With DFT (PBEsol), we obtain for ordered Ga0.5Al0.5As (P-4m2, #115) a minimum optical phonon frequency ω_min at the Γ point (imaginary modes negative) of 71.26 1/cm.

Experiment gives PbTiO3 (P4mm) an electronic permittivity of 6.25 and a refractive index of 2.668 (ceramic, at 633 nm, 300 K, ellipsometry). With DFT (PBEsol), we obtain for tetragonal PbTiO3 (P4mm, #99) a minimum optical phonon frequency ω_min at the Γ point (imaginary modes negative) of 89.15 1/cm, an average high-frequency dielectric constant of 7.191, a long-wavelength index of refraction (isotropic average) of 2.682 and a birefringence Δn (ne − no) of -0.111.

Calculations on ordered Si0.5Ge0.5 (P3m1, #156) (at a pressure of 4 GPa) with DFT (PBE) yield a minimum optical phonon frequency ω_min at the Γ point (imaginary modes negative) of 52.55 1/cm.

Calculations on B1 YSe (biaxially strained by -1.2% in the (001) plane) with MACE-MPA-0 (machine-learned potential) yield a minimum optical phonon frequency ω_min at the Γ point (imaginary modes negative) of 166.5 1/cm.

Calculations on Hg2TeS (P-4m2) with DFT (PBE) yield a minimum optical phonon frequency ω_min at the Γ point (imaginary modes negative) of 17.59 1/cm.

Calculations on wurtzite ZnS (ε = +2.25% along [0001], all other strain components zero) with DFT (PBEsol) yield a minimum optical phonon frequency ω_min at the Γ point (imaginary modes negative) of 73.43 1/cm.

Calculations on hexagonal CsMgCl3 (P63/mmc) (-0.75% uniaxial strain along [0001]) with DFT (PBE) yield a minimum optical phonon frequency ω_min at the Γ point (imaginary modes negative) of 32.32 1/cm, an average high-frequency dielectric constant of 2.632, a long-wavelength index of refraction (isotropic average) of 1.622 and a birefringence Δn (ne − no) of 0.017.

With PBE+SOC, we obtain for ordered ZnS0.5Se0.5 (P3m1, #156) a minimum optical phonon frequency ω_min at the Γ point (imaginary modes negative) of 60.78 1/cm.

Calculations on Li2MnCoP2 (P-4m2, #115) (+1% biaxial strain in (001), no Poisson relaxation) with DFT (PBEsol) yield a minimum optical phonon frequency ω_min at the Γ point (imaginary modes negative) of 234.6 1/cm.

Calculations on Mn6RuPtN2 (P4/mmm, #123) with SevenNet-0 (machine-learned potential) yield a minimum optical phonon frequency ω_min at the Γ point (imaginary modes negative) of -114.7 1/cm.

With MACE-MPA-0+D3(BJ) (machine-learned potential), we obtain for B2NP (P-6m2, #187) (remark: doubtful: it relaxed to a cell whose proportions differ from the given one's by over 8%) a minimum optical phonon frequency ω_min at the Γ point (imaginary modes negative) of -196.0 1/cm.

With PET-MAD-S 1.6 (machine-learned potential), we obtain for CuCo2GaO4 (C2/m) a minimum optical phonon frequency ω_min at the Γ point (imaginary modes negative) of -51.47 1/cm.

Calculations on Ca3O2Se (I4/mmm, #139) with DFT (PBEsol) yield a minimum optical phonon frequency ω_min at the Γ point (imaginary modes negative) of -119.5 1/cm.

With rigid-ion Morse (force field), we obtain for Sr2ZrSnO6 (I4/m, #87) a minimum optical phonon frequency ω_min at the Γ point (imaginary modes negative) of -44.94 1/cm.

With DFT (r2SCAN), we obtain for ordered Mg0.5Zn0.5O (Pmc21, #26) a minimum optical phonon frequency ω_min at the Γ point (imaginary modes negative) of 99.40 1/cm, an average high-frequency dielectric constant of 3.389 and a long-wavelength index of refraction (isotropic average) of 1.841.

Calculations on ScCu2 (P6/mmm, #191) (at a pressure of 3 GPa) with DFT (r2SCAN) yield a minimum optical phonon frequency ω_min at the Γ point (imaginary modes negative) of 116.6 1/cm.